DFT results

* lanthanum chromium germanide LaCrGe3 (P6_3/mmc, #194), uniaxially strained by +3% along [11-20]: PET-OMat-S (machine-learned potential) mean atomic volume 19.6 A^3/atom; vs measured: unstrained LaCrGe3 (P63/mmc): volume = 19.20 Å³/atom (295 K, diffraction)